Calculated properties

Calculations on Mg3SeTe2 [P6_3mc] with PBE yield an a-axis length of 4.489 Å and a unit-cell edge length c of 21.87 Å. With PBEsol, we obtain for AlInSb2 [I-42d] an a-axis length of 6.388 Å and a unit-cell edge length c of 12.48 Å. With LDA, we obtain for Ta2HfC3 [Immm] (-1.5% biaxial strain in the (001) plane ({110} of the parent cubic lattice)) an a-axis length of 3.104 Å, a b-axis length of 4.395 Å and a unit-cell edge length c of 9.550 Å. Calculations on CrB [Cmcm] with PBEsol yield an a-axis length of 2.898 Å, a b-axis length of 7.778 Å, a unit-cell edge length c of 2.896 Å, a density of 6.391 g/cc, a nearest-neighbor distance averaged over all atoms of 1.955 Å and a smallest interatomic separation of 1.767 Å. When CrB (Cmcm) is measured, a = 2.967, b = 7.868, c = 2.931 Å (Guinier-Hägg X-ray diffraction, on the paper's own axes) and the density is 6.11 g/cm³ (orthorhombic, X-ray density). Calculations on Cd substituting for Mg (site 3 of 3) in Mg5Al3 [C2] (10% Cd) with LDA yield an a-axis length of 6.039 Å, a b-axis length of 8.582 Å, a unit-cell edge length c of 6.659 Å, a doped-site bond distance d_avg, averaged over the 12 nearest neighbours of 3.006 Å and an atomic volume change ΔΩ/Ω_0 of -0.695 %. With PBEsol, we obtain for MoPt2-type Pt2V an a-axis length of 2.708 Å, a b-axis length of 3.776 Å, a unit-cell edge length c of 8.293 Å, a density of 17.28 g/cc, a nearest-neighbor distance averaged over all atoms of 2.670 Å and a smallest interatomic separation of 2.666 Å. Experiment gives it a = 2.724 Å (X-ray powder diffraction, on the paper's own axes). Calculations on Pt2SnSSe5 [Cm] with PBE+D3(BJ) yield an a-axis length of 19.51 Å, a b-axis length of 3.765 Å, a unit-cell edge length c of 5.209 Å, a density of 8.121 g/cc, a nearest-neighbor distance averaged over all atoms of 2.510 Å and a β angle of the conventional unit cell of 90.37 deg. With r2SCAN, we obtain for lanthanum at the strontium position (LaSr) in strontium digallide [P6/mmm] (1/8 substitution) an a-axis length of 4.304 Å, a unit-cell edge length c of 4.756 Å, a doped-site bond distance d_avg, averaged over the 12 nearest neighbours of 3.404 Å and an atomic volume change ΔΩ/Ω_0 of -1.065 %.